formula & symmetry & system & method & remark & result & experiment \\
\hline
Mg4SnSi & P4/mmm, no. 123 & - & DFT-PBE & - & volume 23.8 Å³ per atom & - \\
HfO2 & P21212 & (010) surface, 7.7 Å film & HSEsol & - & calculated band gap 3.18 eV & bulk HfO2 (monoclinic, P21/c): band gap = 5.8 eV \\
Sn4SSe7 & - & neutral S-on-Se antisite defect (S_{Se}) (site 4 of 7) in a sheet, 36-atom supercell, referenced to the pure elements & DFT-PBE & - & defect formation energy -0.04 eV & - \\
PtGe4 & P4/nbm, no. 125 & (101) slab, slab thickness = 5.7 Å & DFT-PBE & - & work function 4.30 eV & - \\
AuCuSn2 & Imm2, no. 44 & (010) slab, slab thickness = 5.3 Å & DFT-PBE & - & surface energy 0.86 J/m² & - \\
LaScBiAlO6 & R3, no. 146 & - & DFT-PBE & - & lattice constant a 5.773 Å; lattice constant c 13.92 Å & - \\
LaAlRu & Imma, no. 74 & - & DFT-PBE & doubtful: the cell and its end members may not have kept one structure & energy of mixing from LaRu2 and LaAl2 in the Fd-3m structure -140.8 meV/atom & - \\
Al2AsSb & P3m1 & (11-20) surface, 6.3 Å film & DFT-PBEsol & - & surface energy 0.63 J/m² & - \\
SnSi3Ge4 & Amm2, no. 38 & Bi dopant on a Ge site (Bi_{Ge}) (next to 2 Si and 2 Sn), 1 of 16 replaced & DFT (LDA) & doubtful: it includes the strain energy of another functional's geometry & substitution energy 1.48 eV & - \\
GeSi5C5Sn & R3 & P substituting for Si (site 2 of 3), 1 in 10 & DFT-PBE & - & substitution energy 1.02 eV & - \\
FeAsS (iron arsenide sulfide) & P21/c, no. 14 & (010) slab, slab thickness = 8.4 Å & DFT-PBE & doubtful & work function 4.72 eV & - \\
AgCuAl & P3m1, no. 156 & neutral Cu vacancy (V_{Cu}), 27-atom supercell, referenced to the pure elements & DFT-PBEsol & - & defect formation energy 0.90 eV & - \\
NbAs & I41md & - & PET-MAD-S 1.6 (machine-learned potential) & - & volume 17.6 Å³ per atom & volume = 17.39 Å³/atom (diffraction) \\
K2RbCl3 & I4/mmm, no. 139 & (110) slab, slab thickness = 9.5 Å & DFT-PBEsol & - & electron affinity 1.24 eV & - \\
Ga3Al3Sb3BiAs2 & Cm, no. 8 & - & PET-MAD-S 1.6 (machine-learned potential) & - & energy of formation -0.29 eV per atom & - \\
Ag3SbSe3 & R3c, no. 161 & - & LAK & - & hole mass (harmonic mean over directions) 0.444 m_e & - \\
HfZr2AlC4 & Pmmm, no. 47 & Nb dopant on a Zr site (Nb_{Zr}), dopant: Nb, 25% & DFT (LDA) & - & density of states within about 0.4 eV of the Fermi level 0.292 states/eV per atom & - \\
ZrTiSe4 & P2/m, no. 10 & - & DFT (LDA) & - & density of states at the Fermi level 0.233 states/eV per atom & - \\
rock salt vanadium(IV) carbide & Fm-3m, no. 225 & (001) slab, slab thickness = 16.5 Å & DFT (LDA) & - & calculated band gap 0.00 eV & bulk VC (NaCl type, Fm-3m): band gap = 0 eV (a metal, no gap) \\
HfZr3O8 & Immm, no. 71 & (001) slab, slab thickness = 6.9 Å & DFT-PBE & - & mean distance to the nearest neighbour 2.006 Å; distance between the film's outermost nuclei 6.385 Å; shortest distance between two atoms 1.927 Å & - \\
VW & Pm-3m, no. 221 & - & DFT-PBE & - & volume 14.7 Å³ per atom & - \\
MoSSe & - & ultrathin sheet & DFT-HSE06 & doubtful & electron affinity 4.17 eV & - \\
Y2ScGaN4 & R3m, no. 160 & - & DFT-PBEsol & - & lowest optical phonon at the zone centre (negative if imaginary) 77.45 cm⁻¹ & - \\
In3GaTe2Se2 & Cm, no. 8 & - & PET-OMat-S+D3(BJ) (machine-learned potential) & - & lowest optical phonon at the zone centre (negative if imaginary) 36.54 cm⁻¹ & - \\
Rh2Sn & Pnma & (100) surface, 8.3 Å film & DFT-PBEsol & - & density of states within about 0.2 eV of the Fermi level 0.967 states/eV per atom & - \\
Ga5PAs4 & Cm & - & DFT-PBEsol & - & calculated widest gap near the Fermi level 0.665 eV; calculated gap between filled and empty levels 0.665 eV & GaP0.2As0.8 (alloy, F-43m): band gap = 1.67 eV (polycrystal, 1e+17 carriers per cm³, 300 K, direct, electroreflectance) \\
monoclinic AlNbO4 & C2/m & - & DFT-PBEsol & - & shear modulus (Hill average) 77.78 GPa; Young's modulus (Hill average) 204.7 GPa; Poisson's ratio (Hill average) 0.316; longitudinal speed of sound in a polycrystal 8.172 km/s; transverse speed of sound in a polycrystal 4.238 km/s; elastic Debye temperature 621.2 K & - \\
WMoC & I-4m2, no. 119 & Si dopant on a C site (Si_{C}) (next to 2 Mo and 4 W), 1 of 10 replaced & DFT-PBEsol & - & lattice constant a 4.328 Å; lattice constant c 8.040 Å; mean distance from the doped site to its 6 nearest neighbours 2.333 Å; change in volume per atom 3.205 % & - \\
MnP-type platinum monogermanide & - & - & DFT-PBEsol & - & lattice constant a 5.742 Å; lattice constant b 3.696 Å; lattice constant c 6.099 Å; density 13.74 g/cm³; mean distance to the nearest neighbour 2.488 Å; shortest distance between two atoms 2.488 Å & a = 5.75, b = 3.72, c = 6.11 Å (powder, X-ray diffraction, on the paper's own axes) \\
AuCd-type MoPt & - & (001) slab, slab thickness = 4.9 Å & DFT (LDA) & - & surface energy 2.51 J/m² & - \\
TaNb3N4 & Pmm2, no. 25 & neutral Nb vacancy (V_{Nb}) (site 1 of 3), 32-atom supercell, referenced to the pure elements & DFT (LDA) & doubtful: it includes the strain energy of another functional's geometry & defect formation energy 2.54 eV & - \\
TiMoN2 & P3m1, no. 156 & - & DFT-r2SCAN & - & density of states within about 0.4 eV of the Fermi level 0.415 states/eV per atom; spin polarisation near the Fermi level -8.89 %; largest spin moment on one atom 0.486 μB & - \\